When Cd$_2$PbSe$_4$Zn [Pm] ((001)-plane biaxial strain: +1.2%) is calculated with SevenNet-0 (machine-learned potential), the volume is 30.6 Å³/atom.
We ran r²SCAN on CoNb$_2$ [I4/mcm] ((110)-plane biaxial strain: -1.5%) and found that its volume is 15.2 Å³/atom.
When Ba$_2$C$_2$Te [C2/m] is calculated with MS-PBEl, the volume is 32.2 Å³/atom.
We ran r²SCAN on rhombohedral AlCoF6 [R-3] and found that its volume is 11.3 Å³/atom.
We ran PBEsol on CdMgSSe [P3m1] (under 3 GPa pressure) and found that its volume is 24.1 Å³/atom.
When SSe$_7$TiZr$_3$ [P3m1] ((0001)-plane biaxial strain: +0.5%) is calculated with r²SCAN+D3(BJ), the volume is 24.5 Å³/atom.
We ran r²SCAN on PtGe [P4/nmm] and found that its volume is 16.1 Å³/atom. In experiments on PtGe (Pnma), the volume is 16.08 Å³/atom (diffraction).
When CsInBr2 [R-3m] is calculated with rev-vdW-DF2, the volume is 42.3 Å³/atom.
We ran SCAN+rVV10 on rock-salt titanium nitride and found that its volume is 9.5 Å³/atom. Measurements on it find a volume of 9.51 Å³/atom (diffraction).
When AlCd$_2$In$_3$Y$_6$ [I4mm] is calculated with HSE06, the volume is 25.9 Å³/atom.
When ordered RbBr$_{0.2}$I$_{0.8}$ [I4/mmm] is calculated with PBEsol, the volume is 46.9 Å³/atom.
When Cs$_3$K$_2$LiSb$_2$ [R-3m] is calculated with r²SCAN, the volume is 42.0 Å³/atom.
When europium dicarbide [I4/mmm] ((001)-plane biaxial strain: +1%) is calculated with PET-OMat-S (machine-learned potential), the volume is 17.0 Å³/atom. When unstrained EuC2 (C2/c) is measured, the volume is 18.70 Å³/atom (298 K, diffraction).
We ran PET-OMat-S (machine-learned potential) on Ge$_2$Pd$_2$Sr [I4/mmm] and found that its volume is 20.5 Å³/atom.
We ran r²SCAN on yttrium scandate [Imma] (under 5 GPa pressure) and found that its volume is 12.2 Å³/atom.
When Zn2SSe [P-4m2] is calculated with Stillinger-Weber (force field), the volume is 21.5 Å³/atom.
We ran LDA on AsCa$_2$PRb$_2$ [P4mm] and found that its volume is 31.4 Å³/atom.
We ran r²SCAN+rVV10 on Zr3Se4TeS [Cm] and found that its volume is 26.4 Å³/atom.
We ran BLYP on Cd$_3$PbS$_4$ [Pm-3m] and found that its volume is 23.8 Å³/atom.
When Al$_2$MoNb [P4/mmm] is calculated with PET-OMat-S (machine-learned potential), the volume is 16.1 Å³/atom.
We ran r²SCAN+SOC on TiTaMnNi [F-43m] (+1% biaxial strain in the (001) plane) and found that its volume is 13.8 Å³/atom.
When titanium dioxide [Pna2$_1$] is calculated with vdW-DF3-opt2, the volume is 24.1 Å³/atom. Experiment gives TiO2 (P42/mnm) a volume of 10.40 Å³/atom (diffraction).
We ran vdW-DF3-opt2 on BaPt$_2$Zn$_2$ [I4/mmm] and found that its volume is 20.8 Å³/atom.
When Cd$_2$Pt$_3$ [C2/m] is calculated with HSE06, the volume is 16.7 Å³/atom.
When CHf$_2$S [R-3m] is calculated with PBEsol, the volume is 14.7 Å³/atom.
We ran r²SCAN on Cl$_6$Rb$_2$S [Fm-3m] (-0.5% [111] uniaxial strain) and found that its volume is 27.3 Å³/atom.
We ran HSE06 on stannite Cu$_2$GeHgS$_4$ and found that its volume is 20.2 Å³/atom. When it is measured, the volume is 19.84 Å³/atom (diffraction).
We ran r²SCAN on Cs2AgAlCl6 [Fm-3m] and found that its volume is 26.8 Å³/atom.
We ran PBEsol on LaSi$_2$Y [Amm2] and found that its volume is 23.1 Å³/atom.
We ran PBEsol on Cu$_2$GeHgS$_2$Te$_2$ [C2] ((010)-plane biaxial strain: -1%) and found that its volume is 23.2 Å³/atom.
We ran BEEF-vdW on BaMg$_3$Te$_4$ [P6$_3$/mmc] and found that its volume is 30.8 Å³/atom.
When InMn$_4$Nb [F-43m] is calculated with LDA (remark: doubtful), the volume is 12.7 Å³/atom.